When LaSrNaBr$_6$ (space group #143) is calculated with r2SCAN, the cell parameter a is 8.070 Å, the c-axis length is 4.693 Å, the D$_{calc}$ is 4.573 g/cm3 and the average nearest-neighbor distance ⟨d$_{NN}$⟩ is 3.080 Å.
When PdRb$_2$F$_6$ (space group #164) (at 5 GPa) is calculated with r2SCAN, the cell parameter a is 5.713 Å, the c-axis length is 4.549 Å, the D$_{calc}$ is 5.053 g/cm3, the average nearest-neighbor distance ⟨d$_{NN}$⟩ is 2.105 Å and the average Rb-site bond length (12 nearest neighbors) is 2.854 Å.
We ran r2SCAN on diamond-cubic Ge (space group #227) (at 3 GPa) and found that its cell parameter a is 5.603 Å, its D$_{calc}$ is 5.486 g/cm3, its average nearest-neighbor distance ⟨d$_{NN}$⟩ is 2.426 Å, its smallest first-neighbour distance of germanium is 2.426 Å, its largest Ge–ligand distance in the first coordination shell is 2.426 Å and its volume strain ε$_V$ is -3.767 %. Experiment gives Ge (diamond cubic, Fd-3m) at ambient pressure a density of 5.36 g/cm³. Experiment gives Ge (diamond, Fd-3m) at ambient pressure a = 5.66 Å.
When β-KrF$_2$ (at 1.5 GPa) is calculated with r²SCAN+rVV10, the cell parameter a is 4.395 Å, the c-axis length is 5.564 Å, the D$_{calc}$ is 3.764 g/cm3, the average nearest-neighbor distance ⟨d$_{NN}$⟩ is 1.894 Å, the smallest first-neighbour distance of krypton is 1.894 Å and the largest Kr–ligand distance in the first coordination shell is 1.894 Å. As measured, KrF2 (P42/mnm) at ambient pressure has a = 4.585, c = 5.827 Å (193 K). As measured, KrF2 (tetragonal) at ambient pressure has a density of 3.24 g/cm³ (298 K).
When Ta$_2$Ca$_2$O$_7$ (space group #227) is calculated with r2SCAN, the cell parameter a is 10.43 Å, the D$_{calc}$ is 6.483 g/cm3, the average nearest-neighbor distance ⟨d$_{NN}$⟩ is 2.051 Å, the smallest first-neighbour distance of oxygen is 1.974 Å and the largest O–ligand distance in the first coordination shell is 2.259 Å. Experiment gives it a = 10.42 Å (pyrochlore).
When Pd$_2$ScMg$_2$ (space group #12) is calculated with r2SCAN, the cell parameter a is 7.907 Å, the length of lattice vector b is 4.569 Å, the c-axis length is 5.533 Å, the D$_{calc}$ is 5.780 g/cm3, the average nearest-neighbor distance ⟨d$_{NN}$⟩ is 2.756 Å and the interaxial angle β in the conventional cell is 118.2 °.
We ran r2SCAN on monoclinic Ga$_2$Se$_3$ (+1.5% biaxial strain in the (010) plane) and found that its cell parameter a is 6.824 Å, its length of lattice vector b is 11.72 Å, its c-axis length is 6.794 Å, its D$_{calc}$ is 4.854 g/cm3, its average nearest-neighbor distance ⟨d$_{NN}$⟩ is 2.391 Å and its smallest first-neighbour distance of selenium is 2.342 Å. Measurements on Ga2Se3 (Cc) find a = 6.661, b = 11.652, c = 6.649 Å (X-ray powder diffraction, on the paper's own axes).
When ZrGeO$_4$ (space group #65) (at 6 GPa) is calculated with HSE06, the cell parameter a is 6.447 Å, the length of lattice vector b is 6.599 Å, the c-axis length is 3.042 Å, the D$_{calc}$ is 5.848 g/cm3, the average nearest-neighbor distance ⟨d$_{NN}$⟩ is 1.916 Å and the smallest first-neighbour distance of germanium is 1.856 Å.